We ran PBE0@PBE on F₁₂Li₄PdPt [R-3m] and found that its calculated VBM–CBM gap is 4.54 eV.
We ran PET-OMAD-S (machine-learned potential) on zinc blende InP and found that its atomic volume is 25.4 Å³/atom. Experiment gives InP (F-43m) a volume of 25.03 Å³/atom (diffraction).
When ordered Hf₀.₅Ti₀.₅N [Pmmn] (biaxially strained by +1.5% in the (001) plane, cell otherwise fixed) is calculated with PET-OMAD-S (machine-learned potential), the strain energy is 9.140 meV per atom and the average of the two in-plane principal stresses (tension taken as positive) is 8.851 GPa.
We ran rSCAN on NbO₅W [I4mm] (lattice parameters set to TiWO₅ values) and found that its density of states within about 0.2 eV of the Fermi energy is 0.251 states/eV per atom.
We ran LDA on CdMg₂Se₄Zn [Pm] and found that its effective mass of electrons is 0.11 m₀.
We ran rev-vdW-DF2 on IrTe₂ [P-3m1] and found that its formation enthalpy is -0.13 eV/atom.
We ran LDA (VWN) on L10-ordered GaMn and found that its total magnetic moment per atom is 1.23 μ_B/atom.
We ran AM05 on CdCu₂S₂SnTe₂ [Fmm2] and found that its atomic volume is 25.1 Å³/atom.
When Fe5B2Si [I4/mcm] (+0.75% uniaxial strain along [001]) is calculated with PBEsol, the total magnetic moment per atom is 1.09 μ_B/atom. Experimentally, Fe5B2Si (I4/mcm) has a net moment of 1.13 μB/atom (at 5 K, from the magnetisation in 5 T, on a polycrystal).
When wurtzite SeZn [P6₃mc] is calculated with GLLB-SC, the calculated VBM–CBM gap is 2.40 eV. Measurements on it find a band gap of 2.83 eV (wurtzite).
When HfNbO₈Ti₂ [Cm] (+0.8% (100) biaxial strain) is calculated with PBEsol, the atomic volume is 13.0 Å³/atom.
We ran SevenNet-0 (machine-learned potential) on CuZnO2 [P3m1] (remark: without LO-TO splitting) and found that its top zone-centre optical mode is 482 cm⁻¹.
When AsGa₄P₂Sb [Cm] is calculated with LDA, the formation enthalpy is -0.28 eV/atom.
When FeNiPdPt [Pmmm] (8 GPa) is calculated with PBE, the calculated VBM–CBM gap is 0.00 eV.
We ran PBE on zinc blende Si₀.₅Ge₀.₅ and found that its atomic volume is 22.1 Å³/atom.
When D022 Pd₃Ta is calculated with MACE-MPA-0 (machine-learned potential) (remark: without LO-TO splitting), the top zone-centre optical mode is 190 cm⁻¹.
When GaIn₂Sb₃ [P3m1] is calculated with PET-OMat-S (machine-learned potential), the atomic volume is 34.4 Å³/atom.
When O₉TeW₂ [Cmmm] ([100], [001] shear strain component = +4.5%) is calculated with SCAN (remark: doubtful), the effective mass of electrons is 0.26 m₀.
When PbVO3 [P4mm] (+1.5% biaxial strain in the (001) plane) is calculated with PBEsol, the total magnetic moment per atom is 0.00 μ_B/atom.
When IrMn [P4/mmm] (+1.2% (001) biaxial strain) is calculated with SCAN, the total magnetic moment per atom is 0.00 μ_B/atom.
We ran rev-vdW-DF2 on MoSSeTe₂W [P3m1] and found that its directional harmonic mean hole mass ⟨1/m_h*⟩⁻¹ is 1.075 m₀.
We ran vdW-DF-cx on ClSbV [P3m1] (remark: not the ground state; doubtful) and found that its density of states within about 0.2 eV of the Fermi energy is 0.511 states/eV per atom and its spin polarization near the Fermi level is -23.29 %.
When InAlAsSb [Pmm2] (on the lattice of GaAlAsSb) is calculated with PBE, the G_VRH is 26.35 GPa and the Hill-averaged Young's modulus is 70.85 GPa.
We ran PET-OMAD-S (machine-learned potential) on β-BMo and found that its atomic volume is 10.2 Å³/atom. In the lab, BMo (I41/amd) shows a volume of 10.23 Å³/atom (diffraction).
When AsGa₃N₄ [P3m1] is calculated with rSCAN, the calculated VBM–CBM gap is 0.15 eV.
When AgLi₃Ni₃O₈ [R-3m] (15 GPa) is calculated with RPBE, the total magnetic moment per atom is 0.19 μ_B/atom.
We ran PBEsol on AgLuO₁₂V₄ [P-1] (-1% (001) biaxial strain) and found that its atomic volume is 14.4 Å³/atom.
We ran rVV10 on GeO₂Pb [P4/nmm] and found that its atomic volume is 17.9 Å³/atom.
We ran EAM (force field) on Ni₂Pd₂Pt₃ [R3m] and found that its C44 is 53.75 GPa.
We ran PET-OMat-S (machine-learned potential) on rock-salt ZrN [Fm-3m] and found that its longitudinal wave speed c_L in a polycrystal is 7.554 km s⁻¹, its polycrystalline shear wave velocity is 4.234 km s⁻¹ and its Debye temperature Θ_D from the average sound velocity is 610.5 K. When it is measured, the Debye temperature is 515 K (calorimetric, heat capacity).
When stannite Cu2HgSiTe4 [I-42m] (-1.2% biaxial strain in the (001) plane) is calculated with MACE-MPA-0 (machine-learned potential) (remark: without LO-TO splitting), the top zone-centre optical mode is 324 cm⁻¹.
When NiPdSn₂ [Pmn2₁] is calculated with rSCAN, the density of states within about 0.2 eV of the Fermi energy is 0.256 states/eV per atom.